DFT (PBEsol) predicts that Sc2In2YN5 (C2/m) has a V/N of 12 Å³/atom. MACE-MPA-0 (machine-learned potential) predicts that Cs2RbBr3 (P-3m1) has a Voigt–Reuss–Hill shear modulus of 5.18 GPa, a Hill Young's modulus EH of 13.46 GPa, a c11 of 17.85 GPa, a c12 of 7.01 GPa, a c13 of 8.77 GPa and a c33 of 15.58 GPa. PET-OMAD-S (machine-learned potential) predicts that ZrSi2C3 (Imm2) (-1.5% uniaxial strain along [010]) (remark: without LO-TO splitting) has a highest Γ-point phonon frequency of 768 cm⁻¹. DFT (PBEsol) gives CsScC2S6 (R-3) an elastic-constant Debye temperature TD of 208.2 K. DFT (PBEsol) predicts that bronze-phase titanium dioxide has a V/N of 12 Å³/atom. In the lab, TiO2 (P42/mnm) shows a volume of 10.40 Å³/atom (diffraction). MS2 predicts that Mo2Zn (P-3m1) has a V/N of 15 Å³/atom. PET-OMat-S (machine-learned potential) gives Cd2SnSe3S (Cm) a Voigt–Reuss–Hill shear modulus of 11.77 GPa, a Hill Young's modulus EH of 30.13 GPa, a largest normal-mode wavenumber at the simulation cell's Brillouin-zone center of 308.6 cm⁻¹, a ΔE_mix vs. I-42m Cd2SnSe4 and I-42m Cd2SnS4 of 1.614 meV/atom, a Hill-averaged Poisson ratio of 0.280 and a longitudinal wave speed cL in a polycrystal of 2.837 km/s. r2SCAN meta-GGA gives WCu3 (Pmm2) an E_f of 0.4 eV per atom. r2SCAN+D3(BJ)+SOC predicts that CaZnGe2 (R-3m) has a V/N of 21 Å³/atom. M06 predicts that In2AlP2As (P3m1) (-3% biaxial strain parallel to (0001)) has a calculated electronic band gap of 2.2 eV. DD-r2SCANH gives iodine monobromide (P2_1/c) (under an applied pressure of 2 GPa) a calculated direct gap Eg,dir of 1.962 eV. PBEsol+SOC gives V3Cu (Pm-3n) a magnetization M of 0.2 μB per atom.